| Compound | Space group | System | lab value | Theory | Volume [Å3/atom] |
|---|---|---|---|---|---|
| rhombohedral lutetium oxyfluoride (LuOF) | R-3m, #166 | - | - | DFT (r2SCAN) | 12.5 |
| trigonal InCu3I6 | P-31m, #162 | - | - | r²SCAN+rVV10 | 31.1 |
| triclinic GeC6F3 | P1, #1 | spin polarization neglected | - | r²SCAN+rVV10 | 12.8 |
| rhombohedral Ca2BC3N3 | R3m, #160 | - | - | DFT (r2SCAN) | 15.0 |
| monoclinic silver bismuth telluride (AgBiTe2) | P2/m, #10 | - | AgBiTe2 (P-3m1): volume = 29.89 Å³/atom (diffraction) | r²SCAN+rVV10 | 32.5 |
| Y4MgPt4Sn | P4/mbm | - | - | DFT (r2SCAN) | 22.0 |
| cubic GaCs3Cl6 | F-43m, #216 | - | - | DFT (r2SCAN) | 35.0 |
| cubic Mg3PN | Pm-3m, #221 | - | - | r²SCAN+rVV10 | 14.2 |
| orthorhombic TcMnAc2O6 | Pmma, #51 | - | - | DFT (r2SCAN) | 13.4 |
| rhombohedral thallium(III) oxide (Tl2O3) | R-3m, #166 | - | Tl2O3 (Ia-3): volume = 14.65 Å³/atom (diffraction) | DFT (r2SCAN) | 14.8 |
| Fe2OF4 | P-1 | - | - | r²SCAN+U | 11.4 |
| La2AsO2 | C2/m | - | - | hybrid DFT (HSE06) | 22.4 |
| ZnInAlTe4 | I-4 | - | - | r²SCAN+rVV10 | 31.8 |
| monoclinic IrRb3Br6 | P2_1/c, #14 | - | - | r²SCAN+rVV10 | 34.2 |
| tetragonal Ir2CrSr3O9 | P4/mmm, #123 | - | - | DFT (r2SCAN) | 12.0 |
| CdI2-type titanium ditelluride | - | - | volume = 26.76 Å³/atom (diffraction) | r²SCAN+rVV10 | 27.3 |